Simulation summary

crystal; space group; case; theory; remark; result; measured
ditungsten nitride; #194; -; r2SCAN meta-GGA; -; "length of lattice vector a 2.852 Å; c 10.32 Å"; -
Al1 Co2 Mo1 (110) surface; #123; 9.5 Å thick layer; EAM (force field); -; surface formation energy 1.74 J/m^2; -
Al1 Cu2 Sc1; #225; -; AM05; -; ΔE_f -0.42 eV/atom; -
Co2 Fe2 Ni1 Pt1 (112̄0) surface; #164; 8.1 Å thick layer; PET-OMat-S (machine-learned potential); -; surface formation energy 2.02 J/m^2; -
Al6 Ir1 La1; #123; neutral Ir vacancy, 32 atoms per supercell; DFT (PBEsol); -; electronic density of states near the Fermi level (within about 0.4 eV) 0.325 states/eV per atom; -
Nb1 Rh3; #221; -; optPBE-vdW; doubtful: the average over energy may be far from the value at the Fermi level itself, and can even change the other way; electronic density of states near the Fermi level (within about 0.4 eV) 0.637 states/eV per atom; -
Na2Sb2Se3S; Pm; -; TASK; -; "onset energy of strong light absorption (abs. coeff. 10/μm) 2.527 eV; reflectance R at λ = 589 nm 30.93 %; refractive index n (λ = 589 nm) 3.504; extinction coefficient k at 589 nm 0.084; refractive index n (λ = 193 nm) 0.990; extinction coefficient k at 193 nm 1.901"; -
CoNi3; P-6m2; (11-20) surface, 6.1 Å film; HSEsol; doubtful: the cells may be in different spin or electronic states, so their differences needn't come from the stated change; "electronic density of states near the Fermi level (within about 0.2 eV) 0.147 states/eV per atom; electron spin polarization in an energy window around E_F 19.23 %; largest local magnetic moment (spin contribution) 2.095 Bohr magnetons"; -
Cu1 Ge1 P2; -; (110) surface slab, approximately 8 Å thick, indexed in the ordered unit cell, with Sb on the outermost P sites; r2SCAN meta-GGA; -; WF 4.92 eV; -
CdZn2O3; Cc; neutral H interstitial, 36-atom cell, from the pure elements; r2SCAN+rVV10; doubtful: it includes the strain energy of another functional's geometry; formation enthalpy 0.38 eV; -
InSbTe3; Pnma; sheet, 1 layer; r2SCAN+D3(BJ); -; energy of cleavage 0.32 J/m^2; -
Nb3 O14 Sr4 Ta1; #38; -; r2SCAN meta-GGA; -; ΔE_f -3.28 eV/atom; -
Ba4 Ga3 Ge1; #25; neutral Ba vacancy (next to 8 Ba, 3 Ga and 4 Ge), 32 atoms per supercell; r2SCAN+D3(BJ); -; electronic density of states near the Fermi level (within about 0.4 eV) 0.785 states/eV per atom; -
Hf2 Nb1 O8 Sc1; #82; neutral O vacancy (3-fold site), 24 atoms per supercell; BEEF-vdW; doubtful: a missing or small moment may come from starting with too little spin, or none; "total magnetization of the cell 0.000 Bohr magnetons; largest local magnetic moment (spin contribution) 0.001 Bohr magnetons"; -
ordered Tl₂S₀.₅Se₀.₅; #2; -; r2SCAN meta-GGA; -; "electronic density of states near the Fermi level (within about 0.4 eV) 0.060 states/eV per atom; G_Hill 7.46 GPa; Young's modulus (Voigt–Reuss–Hill average) 19.38 GPa; Voigt-Reuss-Hill Poisson ratio ν_VRH 0.299; longitudinal acoustic velocity (polycrystalline average) 1.815 km s⁻¹; shear sound speed (polycrystalline) 0.973 km s⁻¹"; -
Al1 Cu3 In4 Ni2; #8; -; r2SCAN meta-GGA; -; "electronic density of states near the Fermi level (within about 0.4 eV) 0.315 states/eV per atom; ΔH_mix relative to Ni₂Cu₃Al₅ (Cm) and Ni₂Cu₃In₅ (Cm) 8.112 meV per atom"; -
Ga2 La1 Ni1 Ru1 (100) surface; #129; 8.7 Å thick layer; r2SCAN+rVV10; -; surface formation energy 1.60 J/m^2; -
Al3 Cu1 Ga4 La2; #21; In dopant on an Al site (5-fold site), substitution level 1/9; DFT (PBEsol); -; electronic density of states near the Fermi level (within about 0.4 eV) 0.324 states/eV per atom; -
Ac1 Na1 Pb2 Se4; #119; -; SevenNet-l3i5 (machine-learned potential); -; ΔE_f -1.14 eV/atom; -
ordered Ta₀.₂₅Nb₀.₇₅Se₂; #164; -; HSE06+D3(BJ); -; theoretical band gap E_g 0.00 eV; -
magnesium methanide (111) surface; #225; 15.7 Å thick layer; WC; -; theoretical band gap E_g 0.86 eV; -
Al1 Fe2; -; (0001) surface slab, slab thickness ca. 10 Å, Miller indices {111} in the underlying cubic lattice, Mn substitution at the outermost Fe positions; DFT (PBEsol); -; "electronic density of states near the Fermi level (within about 0.2 eV) 0.550 states/eV per atom; electron spin polarization in an energy window around E_F -5.66 %; largest local magnetic moment (spin contribution) 3.469 Bohr magnetons"; -
Fe1 Ir2 Rh1 (110) surface; #25; 4.3 Å thick layer; LDA+SOC; "not the ground state; doubtful: it includes the strain energy of another functional's geometry"; surface formation energy 2.62 J/m^2; -
Al12 W1; #204; Be dopant on an Al site, with 2.08% beryllium; v2-sregTM; doubtful; electronic density of states near the Fermi level (within about 0.4 eV) 0.345 states/eV per atom; -
scheelite-type lutetium vanadate; -; Ti dopant on a vanadium site, substitution level 1/4; HSEsol; doubtful: a hybrid seldom loses a moment, so this one has probably kept a false state from its start; "theoretical largest spacing between adjacent energy levels near the Fermi level 3.816 eV; theoretical energy of the lowest unoccupied state relative to the highest occupied state 0.000 eV; total magnetization of the cell 0.000 Bohr magnetons; largest local magnetic moment (spin contribution) 0.000 Bohr magnetons"; LuVO4 (I41/amd): optical gap = 3.76 eV (at an unstated temperature, by optical absorption, on a single crystal)
TaRuCo; P63/mmc; (10-10) surface, 10.9 Å film; r2SCAN meta-GGA; -; WF 4.00 eV; -
NdSF; P4/nmm; (001) surface, 6.8 Å film; MS0; doubtful: it includes the strain energy of another functional's geometry; surface formation energy 0.48 J/m^2; -
CuSO4; P-42c; N substituting for O, 1 in 16; DFT (PBEsol); doubtful: the cells may differ in a second way, such as a distortion that only some of them made, so their differences needn't come from the stated change; "electronic density of states near the Fermi level (within about 0.4 eV) 0.212 states/eV per atom; electron spin polarization in an energy window around E_F -10.25 %"; -
copper aluminum selenide; #160; Pb dopant on an Al site, substitution level 1/7; MS1; -; electronic density of states near the Fermi level (within about 0.4 eV) 0.167 states/eV per atom; -
Hg1 Mg1 S3 Zn1 (010) surface; #44; 8.0 Å thick layer; DFT (PBEsol); -; IP 5.84 eV; -
Co1 Cu1 H6 K2 (112̄0) surface; #164; 8.3 Å thick layer; HSE06 hybrid DFT; -; conduction band minimum below the vacuum level 1.93 eV; -
In1 S1 Sb1 Sn1 (112̄0) surface; #160; 4.8 Å thick layer; HSE06 hybrid DFT; doubtful: it includes the strain energy of another functional's geometry; surface formation energy 0.26 J/m^2; -